Stillinger-Weber (force field) run on Cd5HgS3Te2Se in No. 8 finished: cell volume per atom = 28.1 Å³ per atom
r2SCAN+rVV10+SOC run on Pb2Sn2Se2STe in Amm2 finished: cell volume per atom = 28.0 Å³ per atom
PBEsol run on HfNbAu in No. 129 finished: cell volume per atom = 18.3 Å³ per atom
PBEsol run on Sr2SbBr in No. 141 finished: cell volume per atom = 34.9 Å³ per atom
PBEsol run on HfTi2Te3 in P-62c finished: cell volume per atom = 21.3 Å³ per atom
MACE-MPA-0 (machine-learned potential) run on La2Fe3CoAs2N2 in No. 8 finished: cell volume per atom = 14.3 Å³ per atom
r2SCAN run on rubidium niobate in No. 160 finished: cell volume per atom = 13.7 Å³ per atom [measured: RbNbO3 (P-1): volume 17.27 Å³/atom (diffraction)]
r2SCAN run on HfTa2Zr3GaBi2 in No. 38 finished: cell volume per atom = 21.4 Å³ per atom
PBEsol run on Hf12TeS3 in No. 1 finished: cell volume per atom = 19.1 Å³ per atom
r2SCAN run on Cs2MgMnF6 in No. 123 finished: cell volume per atom = 15.4 Å³ per atom
MACE-MPA-0 (machine-learned potential) run on Fe5Co2 in No. 166 finished: cell volume per atom = 11.8 Å³ per atom
HSE06 run on CsTlO2 in No. 12 finished: cell volume per atom = 18.1 Å³ per atom
MACE-MPA-0 (machine-learned potential) run on Ti8CoNi3 in No. 12 finished: cell volume per atom = 14.7 Å³ per atom
r2SCAN-L run on SrSnH6 in No. 148 finished: cell volume per atom = 11.3 Å³ per atom
HSE06 run on In2S2Se in No. 15 finished: cell volume per atom = 23.2 Å³ per atom
PET-MAD-S 1.6 (machine-learned potential) run on In4TeS3 in No. 42 finished: cell volume per atom = 28.3 Å³ per atom
HSE06 run on Y5Sc3As2P6 in No. 166 finished: cell volume per atom = 21.6 Å³ per atom
SG4 run on SrAu2SiTe3Se in No. 1 finished: cell volume per atom = 28.8 Å³ per atom
PBEsol run on Cs2In2As2O in No. 12 finished: cell volume per atom = 29.1 Å³ per atom
PBEsol run on uranous-uranic oxide in No. 189 finished: cell volume per atom = 14.8 Å³ per atom [measured: U3O8 (C222): volume 15.08 Å³/atom (diffraction)]
PBEsol run on TiRuFeGe in No. 216 finished: cell volume per atom = 12.7 Å³ per atom
PET-MAD-S 1.6 (machine-learned potential) run on Bi3SbSi6S18 in P3 finished: cell volume per atom = 26.9 Å³ per atom
rev-vdW-DF2 run on Mo2S3Se in P1 finished: cell volume per atom = 18.5 Å³ per atom
PET-OMAD-S (machine-learned potential) run on ScIrBi in No. 216 finished: cell volume per atom = 21.8 Å³ per atom
PBEsol run on Cu2SiTe3 in No. 43 finished: cell volume per atom = 25.5 Å³ per atom
r2SCAN run on Cd3HgAs8 in C222 finished: cell volume per atom = 25.6 Å³ per atom
r2SCAN run on Ti4CoAl3 in No. 8 finished: cell volume per atom = 15.3 Å³ per atom
r2SCAN+D3(BJ) run on Ti2TaSiGe5 in No. 5 finished: cell volume per atom = 15.3 Å³ per atom
PBEsol run on Zn3CdTa2N6 in No. 5 finished: cell volume per atom = 11.9 Å³ per atom
PBEsol run on rutile-type iridium(IV) oxide finished: cell volume per atom = 10.5 Å³ per atom [measured: volume 10.68 Å³/atom (diffraction)]
PBEsol run on NbNi2 in I4/mmm finished: cell volume per atom = 12.8 Å³ per atom
PBEsol run on Hf4RhCu in No. 123 finished: cell volume per atom = 18.2 Å³ per atom